Simulation summary

BLYP run on rhombohedral NaInSe₂ (R3̄m, #166) finished: volume = 26 Å³/atom; vs expt.: volume 23.79 Å³/atom (diffraction)
r2SCAN+D4 run on hexagonal MnPtGa (P6₃/mmc, #194) finished: spin moment of Mn = 4.01 μB
MS2 run on Er2CdS4 (Fd-3m) finished: volume = 25 Å³/atom; vs expt.: volume 24.42 Å³/atom (diffraction)
HSEsol run on phenakite-type Li₂MoO₄ finished: electronic permittivity = 2.72
optB88-vdW run on tetragonal Tl₆SI₄ (P4/mnc, #128) finished: energy of formation = -0.6 eV/atom; vs expt.: formation enthalpy -595 kJ/mol, or -0.561 eV per atom (at 298 K, by electromotive force measurements)
HSE06+D3 run on B2 ScRu (Pm3̄m, #221) finished: volume = 15 Å³/atom; vs expt.: volume 16.43 Å³/atom (diffraction)
r2SCAN+rVV10 run on hexagonal Na₂O₂ (P6̄2m, #189) finished: cohesive energy = 3.23 eV per atom
vdW-DF3-opt2 run on monoclinic RhSi (P2₁/c, #14) finished: energy of formation = -0.8 eV/atom; vs expt.: RhSi (P213): formation enthalpy -122.17 kJ/mol
r2SCAN0 run on cubic Mg₂Ge finished: volume = 21 Å³/atom
r2SCAN+D3 run on monoclinic In₆S₇ (P2₁/m, #11) finished: volume = 23 Å³/atom; vs expt.: volume 22.86 Å³/atom (diffraction)
revPBE run on chalcopyrite ZnSiP₂ (I4̄2d, #122) (remark: of the electrons alone, at long wavelengths) finished: refractive index = 3.23, birefringence = 0.0213; vs expt.: refractive index 3.06 (at 900 nm, in the basal plane, 300 K), size of the birefringence 0.007 (at 2066 nm, 300 K)
DFT (LDA) run on fluorite-type TbO₂, 4f in valence (remark: in its own antiferromagnetic order) finished: net moment = 0.0 μB/atom
DFT (r2SCAN) run on rhombohedral CsGeBr3 (R3m) finished: energy of formation = -1.2 eV/atom
vdW-DF-cx run on perovskite NaMgF₃ (Pnma, #62) finished: bulk modulus = 69 GPa; vs expt.: bulk modulus 75.7 GPa (orthorhombic perovskite, single crystal, 298 K, adiabatic)
r2SCAN0 run on CdCr₂Se₄ spinel finished: Debye temperature = 278 K; vs expt.: Debye temperature 237 K (polycrystal, calorimetric, low-temperature heat capacity)
r2SCAN+rVV10 run on cubic CsPbCl₃ finished: lattice constant a = 5.627 Å; vs expt.: a = 5.605 Å (diffraction)